Simulation summary

Al1 Au5 Zn4 (110) in P4/mmm (4.5-Å-thick slab) was studied in HISS, where its density of states within about 0.2 eV of the Fermi level equals 0.265 states/eV per atom. Within r²SCAN, the (10-10) surface of Y3Ir2NiAl3 in P-62m (12.0 Å film) is found to have a mean distance to the nearest neighbour of 2.659 Å, a distance between the film's outermost nuclei of 10.76 Å and a shortest distance between two atoms of 2.542 Å. As measured, Y2NCl3 (C2/m) has a volume of 21.86 Å³/atom (diffraction). beta-Y₂NCl₃ in C2/m was studied in r²SCAN, where its volume equals 22.9 Å³ per atom. In substituting for Pd (13-fold site) in Zr3Pd2Zn in P4mm (1 in 8) was studied in r²SCAN, where its density of states within about 0.4 eV of the Fermi level equals 0.684 states/eV per atom. Within r²SCAN, a neutral Ti-on-Nb antisite (next to 1 C and 5 N) in Ti3Nb2CN4 in I4mm (50-atom cell) is found to have a mean outward shift of the defect site's first shell of neighbours of -0.049 Å and a largest shift of a host atom of 0.061 Å. Within PBEsol, a neutral cobalt-on-iridium antisite (Co_{Ir}) in Al3 Co1 Ir2 in P4/mmm (periodic cell with 24 atoms) is found to have a density of states within about 0.4 eV of the Fermi level of 0.320 states/eV per atom, a spin polarisation near the Fermi level of 7.95 %, a net spin moment of the cell of 1.083 μB and a largest spin moment on one atom of 0.330 μB. A gadolinium atom occupying a niobium lattice site (Gd_{Nb}) in Nb1 S1 in P3m1 (substituted fraction x = 1/18) was studied in HSE06, where its substitution energy equals -0.96 eV. Within HSE06, the (100) surface of K4AgCl5 in I4 (14.3 Å film) is found to have a surface energy of 0.15 J/m². A gold atom occupying a nickel lattice site (Au_{Ni}) in Ni1 Ru3 in P-6m2 (substituted fraction x = 1/9) was studied in BEEF-vdW, where its density of states within about 0.4 eV of the Fermi level equals 1.037 states/eV per atom. Within HISS, a silver atom occupying a copper lattice site (Ag_{Cu}) in Ca2 Cu1 Ga4 Pt3 in P-4m2 (substituted fraction x = 1/4) is found to have a density of states within about 0.4 eV of the Fermi level of 0.351 states/eV per atom. Within HSE06, a neutral gallium monovacancy (V_{Ga}) (site 3 of 3) in ordered Ga₀.₆Al₀.₄As₀.₈Sb₀.₂ in Cm (periodic cell with 30 atoms) is found to have a calculated widest gap near the Fermi level of 0.521 eV and a calculated gap between filled and empty levels of 0.000 eV. The (100) surface of FePt8 in I4/mmm (8.3 Å film) was studied in r²SCAN, where its mean distance to the nearest neighbour equals 2.674 Å, its distance between the film's outermost nuclei equals 6.787 Å and its shortest distance between two atoms equals 2.632 Å. Ba2 Br2 Hg1 O2 (010) in C2/m (4.2-Å-thick slab) was studied in PBEsol, where its calculated smallest direct gap equals 3.560 eV. Within vdW-DF-cx, As2 Ir2 Sr1 in I4/mmm is found to have a density of states within about 0.2 eV of the Fermi level of 0.422 states/eV per atom. The (11-20) surface of HfCu2 in P6/mmm (10.6 Å film) was studied in r²SCAN, where its density of states within about 0.2 eV of the Fermi level equals 0.715 states/eV per atom. The (10-10) surface of Sc3MnAl3Si2 in P-62m (11.4 Å film) was studied in r²SCAN (remark: not the ground state), where its mean distance to the nearest neighbour equals 2.621 Å, its distance between the film's outermost nuclei equals 10.26 Å and its shortest distance between two atoms equals 2.538 Å.